Calculated properties

r²SCAN predicts that L12 Pt3Zn (Pm-3m) has a mean density of states in a window of roughly ±0.2 eV centred on E_F of 0.829 states/eV per atom and a mean Fermi speed of 4.658 10⁵ m/s.

LAK predicts that TlGeN2 (P63/mmc) has a mean density of states in a window of roughly ±0.2 eV centred on E_F of 0.305 states/eV per atom.

GGA-PBE gives TiSnS4 (P-4m2) (remark: doubtful) a mean density of states in a window of roughly ±0.2 eV centred on E_F of 0.070 states/eV per atom.

GGA-PBE predicts that TiNb2TaC4 (P2/m) (+2.4% biaxial strain in the (100) plane, other dimensions held) has a mean density of states in a window of roughly ±0.2 eV centred on E_F of 0.365 states/eV per atom, a strain energy E_s of 25.51 meV/atom and a ⟨σ_∥⟩ (tension positive) of 15.24 GPa.

TPSS gives tetragonal Cd4SnS3Te2 (I4mm) a mean density of states in a window of roughly ±0.2 eV centred on E_F of 0.169 states/eV per atom.

LDA+U gives Ba2NiCrO6 (P4/mmm) a mean density of states in a window of roughly ±0.2 eV centred on E_F of 0.418 states/eV per atom, a spin polarization around the Fermi energy of -13.94 % and a maximum spin magnetic moment on a single atom of 0.761 Bohr magnetons.

GGA-PBEsol predicts that orthorhombic TiNiSi2 (Pmn2_1) (ε_biax = +1.6% in the (001) plane) has a mean density of states in a window of roughly ±0.2 eV centred on E_F of 0.384 states/eV per atom, a strain energy E_s of 6.293 meV/atom and a ⟨σ_∥⟩ (tension positive) of 5.002 GPa.

GGA-PBE predicts that B2 TiCo (Pm-3m) has a mean density of states in a window of roughly ±0.2 eV centred on E_F of 0.904 states/eV per atom, a mean Fermi speed of 3.395 10⁵ m/s, a spin polarization around the Fermi energy of 41.93 %, a Voigt–Reuss–Hill shear modulus of 67.25 GPa, a Young's modulus (Voigt–Reuss–Hill average) of 177.4 GPa and a C11 of 253.4 GPa. In experiments on it, the shear modulus is 54 GPa, the Young's modulus is 143 GPa and the C11 is 203 GPa (rectangular parallelepiped resonance).